First-principles data

1. Al3InAs2Sb2 in Fmm2: DFT-PBEsol atomic volume 27.1 Å³ per atom
2. Si<sub>7</sub>C in P-43m, neutral copper interstitial defect, 32-atom cell, Si-rich: DFT-PBEsol (remark: doubtful: it includes the strain energy of another functional's geometry) energy of formation 0.54 eV
3. titania (TiO<sub>2</sub>) in Fd-3m, substitutional ytterbium impurity at the titanium site, 25% Yb: DFT-PBE cell length a 8.696 Å, average nearest-neighbor distance at the 4-coordinate dopant site 2.076 Å, change in cell volume per atom 11.17 %
4. Cd5SeTe4 in R3m: DFT (LDA) calculated gap between the highest occupied and lowest unoccupied levels 0.146 eV
5. alpha-germanium(IV) nitride, neutral vacancy on the germanium sublattice (site 1 of 2), 28-atom cell: DFT-PBEsol total spin magnetic moment of the cell 1.986 μB, highest spin magnetic moment among all atomic sites 0.556 μB
6. ZrHfSiGe (100) in Pmn2<sub>1</sub>, 7.6 Å film: DFT-PBEsol calculated energy band gap 0.00 eV
7. CsCl-type nickel monoaluminide: SevenNet-l3i5 (machine-learned potential) formation energy -0.68 eV per atom [measured: formation enthalpy = -118.4 kJ/mol, or -0.6136 eV/atom]
8. cadmium monoantimonide (CdSb) in Pbca: DFT-PBEsol atomic volume 28.4 Å³ per atom [measured: volume = 28.46 Å³/atom (diffraction)]
9. cubic spinel zinc indate, neutral vacancy on the indium sublattice, 28-atom cell: DFT (LDA) calculated gap between the highest occupied and lowest unoccupied levels 0.000 eV
10. hafnon (hafnium orthosilicate), (110) surface plane, 4.7 Å film: PBE0@PBE IP 9.50 eV
11. ordered Ge<sub>0.5</sub>Si<sub>0.5</sub>O<sub>2</sub> (001) in P2/c, 4.7 Å film: vdW-DF-C09 (remark: doubtful: it includes the strain energy of another functional's geometry) E<sub>surf</sub> 1.28 J m⁻²
12. orthorhombic MgGeN2 in Pna21: DFT (LDA) cell length a 5.460 Å, b-axis lattice constant 6.565 Å, lattice constant c 5.135 Å, calculated density 4.509 g/cm³, mean NN distance 1.899 Å, average distance d<sub>avg</sub> from Ge to the 4 nearest atoms 1.855 Å [measured: a = 5.494, b = 6.611, c = 5.166 Å (wurtzite-derived orthorhombic, powder, on the paper's own axes), density = 4.41 g/cm³ (X-ray density, X-ray powder diffraction)]
13. ZnMgAsCl in P3m1, sheet, 3 layers: PBE+D3(BJ) (remark: doubtful) electron work function 2.69 eV
14. In<sub>2</sub>Ni<sub>3</sub>Sb<sub>2</sub> (001) in C2/m, 10.3 Å film: DFT-PBE E<sub>surf</sub> 0.84 J m⁻²
15. ordered Sc<sub>0.6</sub>In<sub>0.4</sub>N (100) in C2/m, 9.2 Å film: DFT-PBEsol electron work function 5.17 eV
16. Y<sub>2</sub>CH<sub>2</sub> in P-3m1, substitutional nitrogen impurity at the carbon site, 1 in 6: LDA (VWN) near-Fermi-level density of states (DOS, window half-width ≈ 0.4 eV) 0.197 states/eV per atom
17. akimotoite (magnesium metasilicate) in R-3, (0001) surface plane, 4.6 Å film: RPBE+D3 IP 4.18 eV
18. NiCo<sub>2</sub>Ti<sub>3</sub>Si<sub>3</sub> (110) in Amm2, 3.5 Å film: DFT-PBE electron work function 3.84 eV
19. SnPb<sub>2</sub>SiCl<sub>12</sub> in C2: optB88-vdW atomic volume 29.6 Å³ per atom
20. chromium trichloride (CrCl<sub>3</sub>), sheet: DFT-PBE electron affinity 4.65 eV
21. ordered Sn<sub>0.5</sub>Si<sub>2.5</sub>N<sub>4</sub> in Pm, neutral native tin interstitial, 28-atom cell: HSE03 calculated largest eigenvalue gap in the neighborhood of the Fermi level 2.209 eV, calculated gap between the highest occupied and lowest unoccupied levels 2.209 eV
22. alpha-cobalt metal in P6<sub>3</sub>/mmc: MEAM (force field) atomic volume 11.1 Å³ per atom [measured: volume = 11.07 Å³/atom (diffraction)]
23. Sn2Si3Ge5 in R3m: DFT-r2SCAN formation energy 0.09 eV per atom
24. isoferroplatinum (FePt<sub>3</sub>), neutral vacancy on the iron sublattice, 32-atom cell: DFT-PBEsol mean radial displacement of the defect's first coordination shell (positive outward) -0.010 Å, largest displacement magnitude among host-lattice atoms 0.010 Å
25. AgLi<sub>2</sub>P (0001) in P6<sub>3</sub>/mmc, 3.8 Å film: DFT-PBE IP 1.97 eV
26. Au<sub>2</sub>SrSe<sub>4</sub> in I4<sub>1</sub>/a, neutral selenium antisite on the gold site, 28-atom cell: PBE0 calculated largest eigenvalue gap in the neighborhood of the Fermi level 0.811 eV, calculated gap between the highest occupied and lowest unoccupied levels 0.000 eV
27. Au<sub>3</sub>NaK<sub>2</sub>Sb<sub>2</sub> in R-3m: DFT-PBE electron band mass 0.28 mₑ
28. Al<sub>5</sub>Cu<sub>3</sub>Ir (010) in Imm2, 13.0 Å film: DFT-PBEsol mean NN distance 2.492 Å, slab thickness between the outermost nuclei 11.21 Å, shortest nearest-neighbor distance 2.450 Å
29. FeB-type TiSi in Pnma, (010) surface, 5.5 Å film: DFT-r2SCAN E<sub>surf</sub> 1.99 J m⁻²
30. chalcopyrite magnesium silicon arsenide (110), 8.4 Å film: DFT-r2SCAN (remark: doubtful: it includes the strain energy of another functional's geometry) E<sub>surf</sub> 0.75 J m⁻²
31. HfSeS in Cm: revPBE (remark: doubtful: it includes the strain energy of another functional's geometry) formation energy -1.38 eV per atom
32. TiZrSe<sub>3</sub>Te in Pm, sheet, 1 layer: DFT (LDA) (remark: doubtful: differences from other cells or methods may come from unequal k-meshes, smearings or other settings) near-Fermi-level density of states (DOS, window half-width ≈ 0.2 eV) 0.254 states/eV per atom